Calculated properties

HSE06 predicts that the (11-20) surface of 9R-ZnS (R3m) (3.7 Å film) has a calculated band gap of 4.3 eV. In experiments on bulk ZnS (β, F-43m), the band gap is 3.6 eV (0 K).
PBE gives the CuZnS$_{4}$ (001) surface (P2$_{1}$/c) (8.9 Å thick film) a density of states within about 0.2 eV of the Fermi level of 0.421 states/eV per atom.
PBE gives SrPdZnSi$_{2}$ (I-4m2) a lattice constant a of 4.259 Å, a lattice constant c of 10.34 Å, a density of 5.587 g/cm³, a mean distance to the nearest neighbour of 2.632 Å and a shortest distance between two atoms of 2.422 Å.
PBE gives the $\mathrm{N_{O}}$ defect (4-fold site) in double perovskite strontium nickel molybdate (I4/m) (8.33% N substitution) a net spin moment of the cell of 3 μB and a largest spin moment on one atom of 1.612 μB.
PBE predicts that the scandium oxide (10-11) surface (P-3m1) (10.3 Å thick film) has an electron affinity of 1.4 eV.
rev-vdW-DF2 predicts that the HfTiSi$_{4}$ (001) surface (C2/m) (21.7 Å thick film) has a calculated band gap of 0.0 eV.
LDA gives the neutral $\mathrm{v_{Pb}}$ defect in MgPb$_{2}$S$_{2}$Se (C2/m) (30-atom supercell, elemental reference states) (remark: doubtful: the cell isn't fully relaxed) a defect formation energy of 1.9 eV.
r²SCAN predicts that FeB-type YNi (Pnma) (remark: doubtful: it includes the strain energy of another functional's geometry) has an energy of formation of -0.4 eV/atom.
PBE predicts that Ge$_{2}$N$_{2}$O (Imm2) has a lattice constant a of 3.099 Å, a lattice constant b of 9.325 Å, a lattice constant c of 4.930 Å, a density of 4.413 g/cm³, a mean distance to the nearest neighbour of 1.807 Å and a mean distance from Ge to its 4 nearest neighbours of 1.835 Å.
LDA gives the AlGaAs$_{2}$ (010) surface (Cm) (4.0 Å thick film) a surface energy of 0.7 J/m2.
PBEsol predicts that the WAlN$_{2}$ (11-20) surface (P3m1) (5.9 Å thick film) has an electron affinity of 3.6 eV.
PET-OMat-S (machine-learned potential) gives the GaAl$_{4}$Sb$_{5}$ (100) surface (Imm2) (4.3 Å thick film) a surface energy of 0.4 J/m2.
PBE gives 3C-gallium phosphide a shear modulus (Hill average) of 52.03 GPa, a Young's modulus (Hill average) of 127.6 GPa, an elastic constant C11 of 127.8 GPa, an elastic constant C12 of 52.56 GPa, an elastic constant C44 of 64.68 GPa and a Poisson's ratio (Hill average) of 0.226. In experiments on it, the shear modulus is 58 GPa (zincblende, isotropic polycrystal average), the Young's modulus is 142 GPa, the C11 is 140 GPa, the C12 is 62.03 GPa (zinc blende, 300 K), the C44 is 70.3 GPa (quoted from Yogurtcu et al. 1981) and the Poisson's ratio is 0.31 (single crystal).
PBEsol gives the $\mathrm{Zr_{Y}}$ defect in Y$_{2}$ZnSe$_{4}$ (Fd-3m) (25% Zr substitution) a lattice constant a of 11.23 Å, a mean distance from the doped site to its 6 nearest neighbours of 2.716 Å and a change in volume per atom of -3.074 %.
HSE06@PBE predicts that the SnGeSTe (11-20) surface (R3m) (6.2 Å thick film) has a calculated smallest direct gap of 0.856 eV.
PBE predicts that Al$_{3}$AsP$_{2}$O$_{12}$ (C2) has an energy of mixing from AlAsO4 and AlPO4 in the P3121 structure of 0.930 meV/atom.
PBEsol gives the neutral $\mathrm{v_{Ta}}$ defect in tantalum carbide (I4/mmm) (biaxially strained by -1.6% in the (001) plane, supercell of 32 atoms, carbon-rich) (remark: doubtful: it includes the strain energy of another functional's geometry) a defect formation energy of 3.2 eV.
PBE gives SnSi$_{2}$Ge$_{3}$ (Imm2) a volume of 24 Å³/atom.
PBEsol gives ZnCd$_{5}$W$_{2}$N$_{8}$ (P1) a volume of 15 Å³/atom.
r2SCAN+D3(BJ) gives Ge$_{2}$SeS$_{3}$ (C2) (remark: doubtful: it includes the strain energy of another functional's geometry) an energy of formation of -0.4 eV/atom.
PBEsol predicts that the $\mathrm{Hg_{Ga}}$ defect (site 1 of 4) in InGa$_{4}$As$_{5}$ (R3m) (1 of 16 replaced) has a substitution energy of 1.3 eV.
PET-OMat-S (machine-learned potential) predicts that the $\mathrm{Ta_{Nb}}$ defect in bcc niobium (1 of 32 replaced) has a substitution energy of 0.0 eV.
LDA predicts that Bi$_{2}$Sb$_{2}$S$_{3}$Te$_{3}$ (Cm) (remark: doubtful: the gap is so narrow that the bands may be crossed or inverted) has a calculated smallest direct gap of 0.043 eV.
PET-OMat-S (machine-learned potential) gives the neutral $\mathrm{H_{i}}$ defect in ZrTiS$_{2}$Se$_{2}$ (P-3m1) (24-atom supercell, elemental reference states) (remark: doubtful: it includes the strain energy of another functional's geometry) a defect formation energy of 0.6 eV.
PET-OMat-S (machine-learned potential) predicts that the KTlBr$_{2}$ (11-20) surface (P-3m1) (6.8 Å thick film) has a surface energy of 0.2 J/m2.
PBE gives ScInN$_{2}$ (R-3m) a lattice constant a of 3.269 Å, a lattice constant c of 31.76 Å, a density of 6.367 g/cm³, a mean distance to the nearest neighbour of 2.291 Å and a shortest distance between two atoms of 2.258 Å.
PBEsol+D3 gives a freestanding sheet of Cd$_{2}$I$_{3}$Cl (R-3m) (number of layers: 1) an ionization energy of 6.3 eV.
PBE0@PBE gives baddeleyite-type TaNO a calculated band gap of 3.9 eV. As measured, TaNO (P21/c) has a band gap of 2.4 eV (powder, metal-loaded photocatalyst).
PBE gives the GeSiCSn (11-20) surface (P3m1) (5.6 Å thick film) a mean distance to the nearest neighbour of 2.063 Å, a distance between the film's outermost nuclei of 4.730 Å and a shortest distance between two atoms of 1.779 Å.
r²SCAN gives B-tantalum pentoxide a lattice constant a of 12.85 Å, a lattice constant b of 4.873 Å, a lattice constant c of 5.542 Å and a β of the conventional cell of 103.8 °. In the lab, it shows a = 12.785, b = 4.854, c = 5.528 Å (X-ray powder diffraction, on the paper's own axes).
MACE-MPA-0 (machine-learned potential) predicts that C substituting for N (site 4 of 8) in GeSi2N4 (Pm) (1 in 16) has a substitution energy of 2.7 eV.
LDA predicts that the (0001) surface of 4H-Ge (P63/mmc) (6.7 Å film, hydrogen-capped) has an ionization energy of 4.2 eV.